How well do first-principles methods describe PbFBr (P4/nmm)?

Melting point: calculated: DFT-r2SCAN 732.5 K | measured: 834 K (PbFCl type)
Volume: calculated: vdW-DF 24.87 Å³/atom; r2SCAN0 22.34 Å³/atom; DFT (LDA) 20.7 Å³/atom; DFT-PBE 24.55 Å³/atom; BEEF-vdW 25.36 Å³/atom; DFT-HSE06 23.16 Å³/atom; PET-MAD-S 1.6 (machine-learned potential) 22.5 Å³/atom; optB88-vdW 22.56 Å³/atom; DFT-PBEsol 21.59 Å³/atom; PBE+D3 22.27 Å³/atom; PBE+D3(BJ) 22.57 Å³/atom; DFT-r2SCAN 22.53 Å³/atom; PBE0 22.93 Å³/atom; HSE06+D3 21.56 Å³/atom | measured: 22.10 Å³/atom (diffraction)
Lattice constant c: calculated: DFT-r2SCAN 7.733 Å; vdW-DF2 8.031 Å; AM05 7.889 Å; revTPSS 7.577 Å; MS2 7.698 Å; optB86b-vdW 7.597 Å; DFT-PBE 8.33 Å; DFT-HSE06 8.049 Å; LAK 7.789 Å; DFT-PBEsol 7.545 Å; vdW-DF3-opt2 7.571 Å; rVV10 7.658 Å; PBE0 7.939 Å; DFT (LDA) 7.382 Å | measured: 7.59 Å; 7.605 Å (tetragonal); 7.61 Å (E0_1 type)